DFT results

| crystal | space group | method | volume per atom [Å³/atom] | lab value |
|---|---|---|---|---|
| Al<sub>2</sub>GeTe | I-42d, no. 122 | MACE-MPA-0 (machine-learned potential) | 27.1 | - |
| SnSe<sub>3</sub> | P2<sub>1</sub>/m, no. 11 | MS1 | 29.1 | - |
| PtAuBi<sub>2</sub> | R-3m, no. 166 | DFT-r2SCAN | 24.5 | - |
| RuPdSb | F-43m | PET-OMAD-S (machine-learned potential) | 18.2 | - |
| LaAgSb<sub>2</sub> | P4/nmm, no. 129 | DFT-r2SCAN | 26.8 | - |
| ordered Hg<sub>0.2</sub>Zn<sub>0.8</sub>S<sub>0.2</sub>Te<sub>0.8</sub> | I-4, no. 82 | DFT-PBEsol | 27.0 | - |
| MoSiGe | Cmmm | DFT-r2SCAN | 14.2 | - |
| Cd<sub>2</sub>OSe | I-42d, no. 122 | DFT-PBEsol | 21.4 | - |
| ordered Sn<sub>0.5</sub>Si<sub>2</sub>Ge<sub>1.5</sub>C | Imm2, no. 44 | DFT-r2SCAN | 17.3 | - |
| AgAlSTe | Cc, no. 9 | PET-OMat-S (machine-learned potential) | 26.1 | - |
| KBaMo<sub>6</sub>Te<sub>6</sub> | P-6, no. 174 | r2SCAN+SOC | 26.8 | - |
| Zr<sub>3</sub>NiCu<sub>2</sub>Al<sub>3</sub> | P-62m, no. 189 | EAM (force field) | 16.5 | - |
| Zr<sub>4</sub>Ag<sub>3</sub> | I4/mmm, no. 139 | PET-MAD-S 1.6 (machine-learned potential) | 20.7 | - |
| SrPd2In | Pmmn | DFT-r2SCAN | 23.9 | - |
| Mo<sub>3</sub>Se<sub>4</sub>Te<sub>2</sub> | Cm, no. 8 | rVV10 | 23.1 | - |
| Mg<sub>5</sub>ZnS<sub>5</sub>Se | R3, no. 146 | DFT-PBEsol | 22.5 | - |
| MnCo<sub>5</sub> | P4/mmm, no. 123 | MEAM (force field) | 11.2 | - |
| strontium titanate | R-3, no. 148 | rigid-ion Morse (force field) | 13.7 | SrTiO3 (Pm-3m): volume = 11.85 Å³/atom (diffraction) |
| TaV2Ir3Rh3Co3 | P-1 | SevenNet-l3i5 (machine-learned potential) | 13.5 | - |
| SnSeO<sub>5</sub> | C2/c, no. 15 | DFT-HSE06 | 14.5 | - |
| ordered Ca<sub>5</sub>N<sub>2</sub>Se<sub>0.5</sub>S<sub>1.5</sub> | P1, no. 1 | vdW-DF3-opt2 | 20.6 | - |
| ordered In<sub>0.5</sub>Ga<sub>0.5</sub>P<sub>0.5</sub>As<sub>0.5</sub> | Pmm2, no. 25 | DFT-HSE06 | 24.2 | - |
| ordered Ba<sub>0.5</sub>Sr<sub>1.5</sub>ZrS<sub>2</sub>Te<sub>2</sub> | Amm2, no. 38 | N12 | 29.1 | - |
| β-tin | - | PBEsol+SOC | 27.0 | volume = 27.05 Å³/atom (diffraction) |